DFT-PBEsol run on InN in P-6m2, no. 187 (remark: without LO-TO splitting) finished: highest-frequency Γ mode without LO–TO splitting = 298 cm^-1; vs observed: InN (F-43m): highest zone-centre phonon 457 cm⁻¹ (film, Raman scattering)
DFT-PBEsol run on Hf4PtAg in P4/mmm, no. 123 finished: K0 = 142 GPa